Simulation summary

Hf<sub>3</sub>SiO<sub>8</sub> (P-43m) by hybrid DFT (HSE06) -> calculated E<sub>gap</sub> 6.0 eV
LaCuAl<sub>3</sub> (Fmm2) by hybrid DFT (HSE06) -> calculated E<sub>gap</sub> 0.0 eV
Sr<sub>3</sub>Hf<sub>3</sub>Sb<sub>2</sub>P<sub>4</sub> (P-1), using the Ba<sub>3</sub>Hf<sub>3</sub>Sb<sub>2</sub>P<sub>4</sub> cell parameters by hybrid DFT (HSE06) -> calculated E<sub>gap</sub> 0.0 eV
ZnTe (zinc telluride) (P6<sub>3</sub>mc), under 2 GPa by RS-DDH -> calculated E<sub>gap</sub> 2.3 eV [experiment: ZnTe (F-43m) at ambient pressure: band gap = 2.39 eV (2 K)]
La7Al (Fm-3m) by hybrid DFT (HSE06) -> calculated E<sub>gap</sub> 0.0 eV
ordered Hf<sub>0.5</sub>Ti<sub>0.5</sub>Ge<sub>2</sub> (Amm2), (001) biaxial strain, ε = -2.4% by hybrid DFT (HSE06) -> calculated E<sub>gap</sub> 0.0 eV
LiYAg2P2 (P-3m1) by hybrid DFT (HSE06) -> calculated E<sub>gap</sub> 0.5 eV
NbPt<sub>3</sub> (Pm-3m), (001) biaxial strain, ε = +1% by r2SCAN+SOC -> calculated E<sub>gap</sub> 0.0 eV
TaNb<sub>2</sub>V<sub>2</sub>Mo (Cmmm) by PBEsol+SOC -> calculated E<sub>gap</sub> 0.0 eV
PtAu (P4/nmm), 4/4 superlattice by HSEsol -> calculated E<sub>gap</sub> 0.0 eV [experiment: Au0.5Pt0.5 (alloy): band gap = 0 eV (metallic, no gap)]
ordered YCuGe<sub>0.5</sub>Sn<sub>0.5</sub> (P-6m2) by vdW-DF3-opt2 -> calculated E<sub>gap</sub> 0.0 eV
Al<sub>7</sub>As<sub>5</sub>Sb<sub>2</sub> (R3m) by r2SCAN+SOC -> calculated E<sub>gap</sub> 0.6 eV
Mg<sub>2</sub>OS (Pmmn), (001) biaxial strain, ε = +1.6% by hybrid DFT (HSE06) -> calculated E<sub>gap</sub> 4.3 eV
ordered Rb<sub>0.5</sub>Cs<sub>0.5</sub>ZnAs<sub>0.5</sub>P<sub>0.5</sub> (C2/m) by hybrid DFT (HSE06) -> calculated E<sub>gap</sub> 1.2 eV
SrIn<sub>2</sub>SnO<sub>6</sub> (R3) by BLYP -> calculated E<sub>gap</sub> 1.5 eV
ZnSnAsSb (R3m) by HISS+SOC -> calculated E<sub>gap</sub> 0.4 eV